compound & symmetry & system & theory & remark & result & expt. \\
\hline
(001) CrB-type YbSi surface & Cmcm, no. 63 & 15.3 Å thick & PBEsol & - & mean distance to the nearest neighbour 2.707 Å; distance between the film's outermost nuclei 13.86 Å; shortest distance between two atoms 2.373 Å & - \\
Hf3Ti2N5 & C2/m & C substituting for N (site 1 of 3), 1 in 15 & r2SCAN & - & density of states within about 0.4 eV of the Fermi level 0.359 states/eV per atom & - \\
(11-20) InAlCTe surface & R3m, no. 160 & 3.6 Å thick & PBEsol & - & ionization potential 5.1 eV & - \\
ZrN & P63/mmc & (10-10) surface, 5.5 Å film & LDA & doubtful: it includes the strain energy of another functional's geometry & surface energy 2.4 J/m² & - \\
(100) C54 TiSi2 surface & - & 7.2 Å thick & r2SCAN & - & density of states within about 0.2 eV of the Fermi level 0.598 states/eV per atom & - \\
(100) ordered Hf0.5Zr0.5Se2 surface & I-4m2, no. 119 & 5.3 Å thick & PBEsol & - & surface energy 0.3 J/m² & - \\
BNbO4 & I4_1/amd, no. 141 & neutral boron vacancy (VB), simulation box of 36 atoms & PBE & doubtful: the moment doesn't fit the electron count, so bands are partly filled on this k-mesh & calculated widest gap near the Fermi level 2.323 eV; calculated gap between filled and empty levels 0.000 eV & - \\
aluminum indium gallium nitride (Al3In2Ga3N8) & P-4, no. 81 & - & HSE06@PBE & - & calculated band gap 2.8 eV & - \\
ordered AlSb0.75As0.25 & P-43m, no. 215 & - & PBE+D3(BJ) & - & bulk modulus 58 GPa & - \\
TiSnSSe3 & Pm, no. 6 & - & r²SCAN+D3(BJ) & - & density of states within about 0.4 eV of the Fermi level 0.208 states/eV per atom & - \\
ordered Hf0.5Zr0.5N & P-6m2, no. 187 & substitutional scandium impurity at the zirconium site (ScZr), site fraction 1/9 & SevenNet-0 (machine-learned potential) & - & substitution energy -0.7 eV & - \\
Ge3Sn2SiN8 & Pm & - & rev-vdW-DF2 & - & formation energy 0.0 eV per atom & - \\
hcp Co & P63/mmc & (0001) surface, 18.1 Å film & LDA & - & density of states within about 0.2 eV of the Fermi level 0.939 states/eV per atom; spin polarisation near the Fermi level -62.88 %; largest spin moment on one atom 1.668 μB & - \\
sodium hydride (NaH) & I4/mmm, no. 139 & with +1% equibiaxial strain applied parallel to (001) & HSE06 & - & calculated widest gap near the Fermi level 4.784 eV; calculated gap between filled and empty levels 4.784 eV & - \\
(10-10) PtSeTe surface & P-3m1, no. 164 & 17.0 Å thick & r2SCAN & - & density of states within about 0.2 eV of the Fermi level 0.400 states/eV per atom & - \\
hafnium molybdenum nitride (HfMoN2) & P-6m2, no. 187 & (11-20)-oriented surface, 7.3 Å thick & PBEsol & - & work function 4.1 eV & - \\
Ba2Li2CS & P-6m2, no. 187 & neutral carbon vacancy (VC), simulation box of 24 atoms & LDA & doubtful: the moment doesn't fit the electron count, so bands are partly filled on this k-mesh & net spin moment of the cell 0.890 μB; largest spin moment on one atom 0.015 μB & - \\
barium strontium titanium oxide (BaSrTi2O6) & I4mm, no. 107 & - & PBEsol & - & mean electronic relative permittivity 6.252; long-wavelength refractive index (mean over directions) 2.501 & Ba0.5Sr0.5TiO3 (alloy, Pm-3m): electronic permittivity 5.37 (298 K, square of refractive index, film deposited at 0% OMR, refractive index squared), refractive index 1.97 (film, at 800 nm) \\
GeP & C2/m, no. 12 & two-dimensional crystal, 1L & r²SCAN+rVV10 & - & ionization potential 5.9 eV & - \\
NbSiAs & P4/nmm, no. 129 & - & LDA & doubtful: it includes the strain energy of another functional's geometry & formation energy -0.7 eV per atom & - \\
NbWS3Se & Cm, no. 8 & - & PBE+D3(BJ) & - & formation energy -1.0 eV per atom & - \\
ordered KBr0.75Cl0.25 & Im-3m, no. 229 & substitutional oxygen impurity at the bromine site (OBr), site fraction 1/12 & PBEsol & - & lattice constant a 7.726 Å; mean distance from the doped site to its 8 nearest neighbours 3.214 Å; change in volume per atom -2.042 % & - \\
lithium zirconium nitride (Li2ZrN2) & P-3m1, no. 164 & (10-11)-oriented surface, 5.0 Å thick & r2SCAN & - & electron affinity 1.0 eV & - \\
Ir5CoAl6 & Cmmm & (010) surface, 19.1 Å film & LDA & - & density of states within about 0.2 eV of the Fermi level 0.297 states/eV per atom; largest spin moment on one atom 0.000 μB & - \\
TaTiSi2 & - & (010) film, about 10 Å thick (on the ordered crystal's own axes), with V for the outermost Ta & PBEsol & - & calculated band gap 0.0 eV & - \\
TiInO3 & R3c & - & SCAN & doubtful: it includes the strain energy of another functional's geometry & formation energy -2.4 eV per atom & - \\
lead molybdenum tungsten oxide (Pb2MoWO8) & I-4, no. 82 & - & PBEsol & - & mean electron effective mass 1.08 electron masses & - \\
iron indium sulfide (FeIn2S4) & I4_1/amd, no. 141 & substitutional oxygen impurity at the sulfur site (OS), site fraction 1/16 & r2SCAN & doubtful: it includes the strain energy of another functional's geometry & substitution energy -1.0 eV & - \\
(110) half-Heusler LiMgAs surface & - & 11.0 Å thick & PBE & - & surface energy 0.7 J/m² & - \\
LiC & Immm & - & r2SCAN & - & lattice constant a 3.606 Å; lattice constant b 4.815 Å; lattice constant c 5.345 Å & a = 3.656, b = 4.834, c = 5.442 Å (single crystal, powder X-ray diffraction, on the paper's own axes) \\
MgCrO4 & I41/amd & (110) surface, 7.0 Å film & AM05 & doubtful & electron affinity 5.4 eV & - \\
(110) tetragonal GeO2 surface & - & 9.4 Å thick & HSE06@PBE & - & ionization potential 9.0 eV & - \\